We ran PBEsol+SOC on Fe5SiAs (P4/mmm, No. 123) (-3% biaxial strain in the (001) plane, other dimensions held) and found that its density of states within about 0.2 eV of the Fermi level is 1.203 states/eV per atom, its largest spin moment on one atom is 2.110 μB and its largest orbital moment on one atom, in size is 0.048 μB. We ran BLYP on rock-salt InTe and found that its density of states within about 0.2 eV of the Fermi level is 0.622 states/eV per atom and its mean Fermi velocity is 7.574 10⁵ m/s. We ran LDA on LiIrTe2 (P-3m1, No. 164) (+4.5% shear strain between [11-20] and [1-100]) and found that its energy relative to the unstrained cell is 6.486 meV/atom and its shear stress is 2.174 GPa. We ran PET-OMat-S (machine-learned potential) on Sr2SeTe (R-3m, No. 166) and found that its volume is 35 Å³/atom. We ran HSE06 on Ru2Al3 (I4/mmm, No. 139) (-1% uniaxial strain along [100]) and found that its density of states within about 0.2 eV of the Fermi level is 0.182 states/eV per atom, its energy relative to the unstrained cell is 1.342 meV/atom and its uniaxial stress, positive in tension is -3.229 GPa. We ran SCAN+rVV10 on Tl6MoO12 (R-3, No. 148) (remark: doubtful: it includes the strain energy of another functional's geometry) and found that its formation energy is -1.1 eV/atom. When Ti5Pt (Cmmm, No. 65) is calculated with MACE-MPA-0 (machine-learned potential), the bulk modulus is 126 GPa. We ran PBEsol on MgInGa4S8 (F-43m) (-2% uniaxial strain along [111]) and found that its lowest optical phonon at the zone centre (negative if imaginary) is 64.42 cm⁻¹. When RbMgH3 (R-3m, No. 166) is calculated with PET-OMAD-S+D3(BJ) (machine-learned potential), the formation energy is -0.3 eV/atom. We ran LAK on Ba3Mg3AsP2H3 (R3, No. 146) and found that its formation energy is -0.9 eV/atom. When Sc6BCSn2 (Fm-3m, No. 225) is calculated with PBEsol, the bulk modulus is 99 GPa. We ran LDA on MoNi (P4/mmm, No. 123) and found that its resistivity times mean free path, ρλ (mean over directions) is 5.317 10⁻¹⁶ Ω m², its resistivity times mean free path, ρλ (in the basal plane) is 4.628 10⁻¹⁶ Ω m², its resistivity times mean free path, ρλ (along c) is 7.574 10⁻¹⁶ Ω m², its Poisson's ratio (Hill average) is 0.338, its longitudinal speed of sound in a polycrystal is 6.329 km/s and its transverse speed of sound in a polycrystal is 3.130 km/s. When WMo2Si6 (C222) is calculated with HSE12, the calculated band gap is 0.6 eV. When Sn3P4 (P-43m) is calculated with evGW0@r²SCAN, the calculated band gap is 1.5 eV. We ran PBEsol on LiCo2IO6 (R3, No. 146) and found that its lowest optical phonon at the zone centre (negative if imaginary) is 176.0 cm⁻¹. When Zr3SSe5 (P3m1) (at 2 GPa) is calculated with PET-OMAD-S+D3(BJ) (machine-learned potential), the lowest optical phonon at the zone centre (negative if imaginary) is 38.08 cm⁻¹. We ran r²SCAN+D3(BJ) on delta-GaSe (-1% uniaxial strain along [1-100]) and found that its lattice constant a is 3.729 Å, its lattice constant c is 32.25 Å, its density is 5.054 g/cm³, its mean distance to the nearest neighbour is 2.438 Å, its shortest distance from Se to its first shell of neighbours is 2.447 Å and its longest distance from Se to its first shell of neighbours is 2.454 Å. In experiments on unstrained GaSe (4-layer polytype, P63mc), a = 3.755, c = 31.99 Å (crystal structure determination). In experiments on unstrained GaSe (hexagonal), the density is 5.03 g/cm³ (300 K). We ran M11 on Pb4SSe2Te (P4mm) and found that its calculated band gap is 4.6 eV. We ran PET-OMat-S (machine-learned potential) on GdTeSe2O (P4/nmm, No. 129) and found that its volume is 23 Å³/atom. When Cs2InGaH4 (Amm2, No. 38) is calculated with PBEsol, the mean electron effective mass is 0.13 m_e. When GaB2N2P (I-4m2, No. 119) (-1.5% biaxial strain in the (110) plane) is calculated with SCAN, the volume is 9 Å³/atom. We ran rVV10 on HgAlSF (P3m1, No. 156) and found that its elastic constant C33 is 25.02 GPa, its elastic constant C44 is 3.89 GPa and its Poisson's ratio (Hill average) is 0.295. When LaIrC2 (Cmcm, No. 63) is calculated with HSE06, the calculated band gap is 0.0 eV. We ran r²SCAN on Ca2Sb (P4/nmm, No. 129) (on the lattice of Y2Sb) (remark: doubtful) and found that its phonon-limited resistivity at 300 K is 180 μΩ cm. We ran LDA on Sc4PdAg3 (P4/mmm, No. 123) (remark: doubtful: it includes the strain energy of another functional's geometry) and found that its formation energy is -0.5 eV/atom. We ran rVV10 on AsSeCl (P3m1, No. 156) (+1.5% biaxial strain in the (0001) plane) and found that its energy relative to the unstrained cell is 3.125 meV/atom and its mean in-plane stress, positive in tension is 1.327 GPa. We ran HISS on MgRh5 (R32) (at 12 GPa) and found that its density of states within about 0.2 eV of the Fermi level is 0.797 states/eV per atom. We ran EV93 on MgGeN2 (R-3m) and found that its hole mass (harmonic mean over directions) is 0.711 m_e. We ran r²SCAN on BaMn2Bi2 (P-3m1, No. 164) (remark: not the ground state) and found that its density of states within about 0.2 eV of the Fermi level is 0.172 states/eV per atom, its spin polarisation near the Fermi level is -44.45 % and its largest spin moment on one atom is 4.645 μB. Experiment gives BaMn2Bi2 (ThCr2Si2-type, I4/mmm) an ordered moment of 3.83 μB (single crystal, for Mn, 4 K, single-crystal neutron diffraction). When Sn2S3 (C2/m, No. 12) is calculated with optB86b-vdW, the density of states within about 0.2 eV of the Fermi level is 0.283 states/eV per atom. When InAl3N4 (R3m, No. 160) is calculated with AM05, the calculated band gap is 1.3 eV. We ran MACE-MPA-0+D3(BJ) (machine-learned potential) on Cu4Sn2Se3STe2 (P1, No. 1) and found that its bulk modulus is 59 GPa.